Computed values

With BLYP, we obtain for monoclinic scandium dioxide (ScO2) (space group C2/m, #12) a calculated electronic band gap of 3.26 eV. With PBEsol, we obtain for monoclinic Ge4MoTi6W (space group C2/m, #12) a calculated electronic band gap of 0.00 eV. With MN12-SX, we obtain for tetragonal SSe2TeZn4 (space group P-4m2, #115) a calculated electronic band gap of 2.06 eV. Calculations on tetragonal As2In3KTe2 (space group P-4m2, #115) with HSE12 yield a calculated electronic band gap of 1.15 eV. Calculations on tetragonal Ba2HfO6Zr (space group P4/mmm, #123) ((001) biaxial strain, ε = -0.8%) with DD-RSH-CAM yield a calculated electronic band gap of 5.93 eV. Calculations on orthorhombic strontium peroxide (SrO2) (space group Cmcm, #63) (+2.25% uniaxial deformation along [001], cell otherwise fixed) with HSE06 yield a calculated electronic band gap of 4.39 eV. Calculations on LaGe2NbO8 (space group I-4) with CAM-B3LYP yield a calculated electronic band gap of 7.40 eV. Calculations on Sr2Cd2SiGe (space group P4mm) (on the lattice of Sr2Mg2SiGe) with HISS yield a calculated electronic band gap of 0.00 eV. Experiment gives Sb2O5 (phase not stated) a band gap of 3.0 eV (anodic passive film on the metal). Calculations on orthorhombic antimony pentoxide (Sb2O5) (space group Fdd2, #43) ((001) biaxial strain, ε = +1%) with HSE06 yield a calculated electronic band gap of 2.61 eV. With HSE06, we obtain for rhombohedral HgIn4SSb4 (space group R3m, #160) a calculated electronic band gap of 0.16 eV. When Cu2ZnSnSe4 (tetragonal (kesterite or stannite), I-4) at ambient pressure is measured, the band gap is 0.93 eV (300 K, spectroscopic ellipsometry). With HISS+SOC, we obtain for kesterite CZTSe (space group I-4, #82) (at 4.5 GPa) a calculated electronic band gap of 1.24 eV. Calculations on tetragonal TiZn (space group P4/nmm, #129) (same cell size and shape as TiAg) with HISS yield a calculated electronic band gap of 0.00 eV. With BLYP, we obtain for rhombohedral Al3AsIn2P4 (space group R3m, #160) a calculated electronic band gap of 0.68 eV. Calculations on rhombohedral Pb3S3TeZn (space group R3m, #160) with HSE06 yield a calculated electronic band gap of 1.27 eV. With HSE06, we obtain for monoclinic Cs3Cu2P2Rb (space group Pm, #6) ((100) biaxial strain, ε = -2.4%) a calculated electronic band gap of 1.57 eV. As measured, CuZr2 (I4/mmm) has a band gap of 0 eV (a metal, no gap). Calculations on monoclinic CuZr2 (space group C2/m, #12) with PBEsol yield a calculated electronic band gap of 0.00 eV. Calculations on orthorhombic AlB4Mo (space group Immm, #71) with r2SCAN yield a calculated electronic band gap of 0.00 eV. With HISS, we obtain for rhombohedral BiLa6Se12 (space group R-3, #148) a calculated electronic band gap of 0.00 eV. With r2SCAN, we obtain for hexagonal Li5Ni (space group P-62m, #189) a calculated electronic band gap of 0.00 eV. Calculations on monoclinic CoMg2O6Sr3 (space group C2, #5) with HSE06 yield a calculated electronic band gap of 3.07 eV. Calculations on monoclinic BCuOSe (space group Cc, #9) (at 6 GPa) with HSE06 yield a calculated electronic band gap of 2.42 eV. With HISS+SOC, we obtain for NbWRhAl (space group P4mm) a calculated electronic band gap of 0.00 eV. Calculations on orthorhombic AlNbO6Sn2 (space group Pmm2, #25) with HSE06 yield a calculated electronic band gap of 2.06 eV. With HSE06, we obtain for Zr2TaNbO8F2 (space group P2) (+0.75% biaxial strain in the (001) plane) a calculated electronic band gap of 4.87 eV.